Calculated properties

We ran r²SCAN on SiGe (Cm) (at 1.5 GPa) (remark: without LO-TO splitting) and found that its highest-frequency Γ mode without LO–TO splitting is 494 1/cm. As measured, Si0.5Ge0.5 (diamond-type random alloy, Fd-3m) has a highest zone-centre phonon of 490 cm⁻¹ (film, 300 K, Raman scattering).

When TiMo (Cmmm) (+3.38% shear strain between [100] and [010]) is calculated with r²SCAN (remark: without LO-TO splitting), the highest-frequency Γ mode without LO–TO splitting is 236 1/cm.

We ran GGA-PBEsol on tetragonal B₄AsPN₂ (#111) (remark: without LO-TO splitting) and found that its highest-frequency Γ mode without LO–TO splitting is 964 1/cm.

We ran rev-vdW-DF2 on B2NP (P-6m2) (remark: without LO-TO splitting) and found that its highest-frequency Γ mode without LO–TO splitting is 1331 1/cm.

We ran PET-MAD-S 1.6 (machine-learned potential) on cubic ordered Si₀.₆₂₅Ge₀.₃₇₅ (#215) (at 1 gigapascals) (remark: without LO-TO splitting) and found that its highest-frequency Γ mode without LO–TO splitting is 473 1/cm.

We ran MACE-MPA-0 (machine-learned potential) on cubic Ge₃N₄ (#220) (remark: without LO-TO splitting) and found that its highest-frequency Γ mode without LO–TO splitting is 783 1/cm. As measured, Ge3N4 (Fd-3m) has a highest zone-centre phonon of 856 cm⁻¹ (powder, Raman spectroscopy).

When h-ScN (#194) is calculated with GGA-PBE (remark: without LO-TO splitting), the highest-frequency Γ mode without LO–TO splitting is 496 1/cm. Measurements on ScN (Fm-3m) find a highest zone-centre phonon of 340.7 cm⁻¹ (film, spectroscopic ellipsometry).

When cubic Li₂O (#225) (ε_biax = +3.6% in the (110) plane) is calculated with PET-MAD-S 1.6 (machine-learned potential) (remark: without LO-TO splitting), the highest-frequency Γ mode without LO–TO splitting is 549 1/cm. As measured, unstrained Li2O (antifluorite, Fm-3m) has a highest zone-centre phonon of 520 cm⁻¹ (powder, Raman spectroscopy).

We ran DFT-LDA on Zn2SSe (P3m1) (+1% biaxial strain in the (0001) plane) (remark: without LO-TO splitting) and found that its highest-frequency Γ mode without LO–TO splitting is 318 1/cm.

When tetragonal La₈O₈STe₃ (#123) is calculated with MACE-MPA-0 (machine-learned potential) (remark: without LO-TO splitting), the highest-frequency Γ mode without LO–TO splitting is 533 1/cm.

We ran GFN1-xTB (tight binding) on cubic ordered InAs₀.₇₅P₀.₂₅ (#215) (ε_biax = +0.8% in the (001) plane) (remark: without LO-TO splitting) and found that its highest-frequency Γ mode without LO–TO splitting is 318 1/cm.

We ran GGA-PBE on a nanosheet of TaSbBr (in the unit cell of TaAsBr) (remark: without LO-TO splitting) and found that its highest-frequency Γ mode without LO–TO splitting is 203 1/cm.

We ran PBEsol+D3(BJ) on anatase TiO2 (I41/amd) (+2% biaxial strain in the (001) plane) (remark: without LO-TO splitting) and found that its highest-frequency Γ mode without LO–TO splitting is 581 1/cm. Experimentally, unstrained TiO2 (anatase, I41/amd) has a highest zone-centre phonon of 639 cm⁻¹ (powder, Raman).

We ran MACE-MPA-0 (machine-learned potential) on orthorhombic Hf₂TiTaSi₄ (#25) (remark: without LO-TO splitting) and found that its highest-frequency Γ mode without LO–TO splitting is 372 1/cm.

We ran EAM (force field) on D022 TaAl₃ (uniaxially strained by +1% along [001]) (remark: without LO-TO splitting) and found that its highest-frequency Γ mode without LO–TO splitting is 280 1/cm.

When Pb4SnTe5 (I4/mmm) is calculated with GFN1-xTB (tight binding) (remark: without LO-TO splitting), the highest-frequency Γ mode without LO–TO splitting is 184 1/cm.

When SnSi2O6 (C222) is calculated with rigid-ion Morse (force field) (remark: without LO-TO splitting), the highest-frequency Γ mode without LO–TO splitting is 1063 1/cm.

When hexagonal HfVN₂ (#187) (ε_biax = +2.4% in the (0001) plane) is calculated with PET-OMat-S (machine-learned potential) (remark: without LO-TO splitting), the highest-frequency Γ mode without LO–TO splitting is 660 1/cm.

When tetragonal NaAlSi (#129) (+2.25% biaxial strain in (001), no Poisson relaxation) is calculated with PET-OMat-S (machine-learned potential) (remark: without LO-TO splitting), the highest-frequency Γ mode without LO–TO splitting is 361 1/cm.

When tetragonal GeSb₂Se₄ (#119) is calculated with GGA-PBE (remark: without LO-TO splitting), the highest-frequency Γ mode without LO–TO splitting is 129 1/cm.

We ran PBEsol+U on tetragonal BaTiO₃ (#99) (at 2 gigapascals) (remark: doubtful; without LO-TO splitting) and found that its highest-frequency Γ mode without LO–TO splitting is 486 1/cm. Experiment gives BaTiO3 (P4mm) at ambient pressure a highest zone-centre phonon of 515 cm⁻¹ (single crystal, Raman).

We ran GGA-PBEsol on monoclinic ordered Cd₀.₅Zn₀.₅WO₄ (#3) (remark: without LO-TO splitting) and found that its highest-frequency Γ mode without LO–TO splitting is 876 1/cm.

When hcp Tl is calculated with SevenNet-0 (machine-learned potential) (remark: without LO-TO splitting), the highest-frequency Γ mode without LO–TO splitting is 31 1/cm.

We ran vdW-DF-cx on CsCl-type FeAl (remark: without LO-TO splitting) and found that its highest-frequency Γ mode without LO–TO splitting is 357 1/cm.